Calculated properties

CuSbF4 (Cmmm) by SevenNet-l3i5 (machine-learned potential) → cell volume per atom 15.5 A^3/atom
Au2ClI (Amm2) by rev-vdW-DF2 → cell volume per atom 23.1 A^3/atom
Cd3SeTe2 (Cm), Cm order with 39% unlike pairs by Stillinger-Weber (force field) → cell volume per atom 31.8 A^3/atom
Cd6S3Se2Te (P4/mmm), at 6 GPa by PBE+D3(BJ) → cell volume per atom 21.0 A^3/atom
chromium disulfide (CrS2) (Fd-3m) by PBEsol → cell volume per atom 16.8 A^3/atom
Sb2Se2Te (R3m), +1.5% biaxial strain in the (0001) plane by PET-MAD-S 1.6+D3(BJ) (machine-learned potential) → cell volume per atom 29.3 A^3/atom; vs measured: unstrained Sb2Se2Te (R3m): volume 28.79 Å³/atom (diffraction)
MgCdZn2O4 (P3m1), P3m1 order with 40% unlike pairs by PBE → cell volume per atom 13.4 A^3/atom
La2TiGaO6 (P4/mmm), at 20 GPa by CHGNet 0.3.0 (machine-learned potential) → cell volume per atom 11.2 A^3/atom
VRh3 (Pm-3m) by r2SCAN → cell volume per atom 13.4 A^3/atom; vs measured: volume 13.55 Å³/atom (diffraction)
magnesium metagermanate (MgGeO3) (P4mm), at 1 GPa by PET-OMat-S+D3(BJ) (machine-learned potential) → cell volume per atom 11.4 A^3/atom; vs measured: MgGeO3 (C2/c) at ambient pressure: volume 10.88 Å³/atom (293 K, diffraction)
Al2Cu (C2/m), -1% biaxial strain in the (001) plane by EAM (force field) → cell volume per atom 13.3 A^3/atom; vs measured: unstrained Al2Cu (I4/mcm): volume 14.96 Å³/atom (diffraction)
Pb2Cd3S4Se (Imm2), +1.5% biaxial strain in the (001) plane by PET-MAD-S 1.6+D3(BJ) (machine-learned potential) → cell volume per atom 29.5 A^3/atom